DFT results

formula  symmetry  system  theory  volume per atom [Å³ per atom]  lab value
Ti₂PbSrS₆  P4/mmm  -  PET-MAD-S 1.6 (machine-learned potential)  21.7  -
AlCuAgPt  Pmmm  -  WC  14.3  -
stannite-type SnFeCu₂Se₄  -  -  SevenNet-l3i5 (machine-learned potential)  23.5  -
ordered Cd₀.₂Hg₀.₈Te  I4̄m2  -  rev-vdW-DF2  36.9  -
ordered InP₀.₂As₀.₈  Cm  -3% biaxial strain parallel to (001)  GFN1-xTB (tight binding)  27.1  -
Al₂Ta₅C₃  R3̄m  -2% biaxial strain parallel to (0001)  MACE-MPA-0 (machine-learned potential)  13.3  -
SnCa₆GeO₂  P4/mmm  +2.4% biaxial strain parallel to (001)  SevenNet-l3i5 (machine-learned potential)  22.7  -
Li2AuSn  F-43m  -  PBE  17.6  volume 16.68 Å³/atom (diffraction)
Ba3GeSe4  Pm-3m  -  PET-MAD-S 1.6 (machine-learned potential)  33.7  -
Y₂ScLaO₆  R3  -  LDA  13.8  -
PX-phase TiPbO₃  -  -  PBE  15.3  volume 14.65 Å³/atom (293 K, diffraction)
SnCd₈SiGe₂  I4/mmm  -  LDA  22.3  -
CaF2-type NiSi₂  -  -  PBE  13.4  volume 13.17 Å³/atom (diffraction)
ordered ZnSe₀.₅Te₀.₅  P4̄m2  -0.5% biaxial strain parallel to (100)  PET-MAD-S 1.6 (machine-learned potential)  25.4  -
TaSi₅C₆  P31m  -  PBE  11.1  -
AgIrRu₂  Pmm2  +1% biaxial strain parallel to (001)  PBEsol  14.5  -
tetragonal WO₃  P4/nmm  -3% biaxial strain parallel to (110)  PBEsol  13.2  unstrained WO3 (P4/nmm): volume 13.83 Å³/atom (diffraction)
Hf3TiN4  Pm-3m  -  PBEsol  11.0  -
Zr₂CaBaO₆  P4/mmm  -  PBEsol  14.2  -
MoGe  P2₁3  -  PET-MAD-S 1.6 (machine-learned potential)  15.4  -
Ti₂ZrNbSi₄  Pm  -  MACE-MPA-0 (machine-learned potential)  15.7  -
Ni8Ge3Si5  Cm  -  PET-OMat-S (machine-learned potential)  12.7  -
ordered Sn₀.₇₅Si₀.₂₅O₂  P2  +1% strain applied along the [100] axis  PET-OMat-S (machine-learned potential)  11.2  -
PdTiSi₂  Pmc2₁  -  PBE  15.0  -